{"formula": "SnPd2Lu", "sg": "Fm-3m", "xc": "rev-vdW-DF2", "density of states within about 0.2 eV of the Fermi level [states/eV per atom]": 0.454, "mean Fermi velocity [10⁵ m/s]": 5.744}
{"formula": "TaSi3C4", "sg": "P3m1", "xc": "PET-OMAD-S (machine-learned potential)", "remark": "without LO-TO splitting", "highest zone-center phonon [cm-1]": 840}
{"formula": "Ru2CaAs2", "sg": "I4/mmm", "xc": "LDA", "density of states within about 0.2 eV of the Fermi level [states/eV per atom]": 0.301}
{"formula": "TaKO3", "sg": "Pm-3m", "case": "-4.5% uniaxial strain along [001], other dimensions held", "expt.": "unstrained TaKO3 (Pm-3m): smallest direct gap 4.15 eV (295 K, spectroscopic ellipsometry)", "xc": "GW (G0W0 from PBE)", "theoretical smallest direct gap [eV]": 3.966}
{"formula": "Cd2CaP2", "sg": "P-3m1", "case": "+2.4% biaxial strain in the (0001) plane, other dimensions held", "xc": "LDA", "energy relative to the unstrained cell [meV/atom]": 12.69, "mean in-plane stress, positive in tension [GPa]": 4.006}
{"formula": "GeSi3", "sg": "P3m1", "case": "+1.6% biaxial strain in the (0001) plane", "xc": "HSE06", "theoretical smallest direct gap [eV]": 1.151}
{"formula": "NbTaC2", "sg": "R-3m", "xc": "LDA", "density of states within about 0.2 eV of the Fermi level [states/eV per atom]": 0.336, "mean Fermi velocity [10⁵ m/s]": 7.497}
{"formula": "ZrO2", "sg": "P42/nmc", "expt.": "thermal conductivity 3 W/(m K) (tetragonal, ceramic, yttria-stabilised (Y-TZP)), thermal conductivity 2.5 W/(m K) (tetragonal, ceramic, 293 K, Y2O3-stabilised (Y-TZP)), thermal conductivity 2.3 W/(m K) (TZP ceramic)", "xc": "PBEsol", "lowest optical phonon at the zone centre (negative if imaginary) [cm⁻¹]": 117.5, "mean lattice thermal conductivity at 300 K [W/(m K)]": 5.606, "lattice thermal conductivity across the c axis at 300 K [W/(m K)]": 6.225, "lattice thermal conductivity along the c axis at 300 K [W/(m K)]": 4.367, "mean lattice thermal conductivity at 300 K with a single isotope of each element [W/(m K)]": 5.627}
{"formula": "AlBAs2", "sg": "P-4m2", "case": "+0.5% uniaxial strain along [100]", "xc": "TPSS", "theoretical smallest direct gap [eV]": 0.705}
{"formula": "NiGa2", "sg": "P-3m1", "xc": "PBEsol", "remark": "without LO-TO splitting", "highest zone-center phonon [cm-1]": 246}
{"formula": "hexagonal La2O3", "case": "-0.5% uniaxial strain along [11-20]", "xc": "PET-MAD-S 1.6 (machine-learned potential)", "mean lattice thermal conductivity at 300 K [W/(m K)]": 3.073, "lattice thermal conductivity across the c axis at 300 K [W/(m K)]": 3.271, "lattice thermal conductivity along the c axis at 300 K [W/(m K)]": 2.677, "mean lattice thermal conductivity at 300 K with a single isotope of each element [W/(m K)]": 3.074}
{"formula": "CuIr", "sg": "P-6m2", "xc": "r²SCAN", "elastic Debye temperature [K]": 337.6}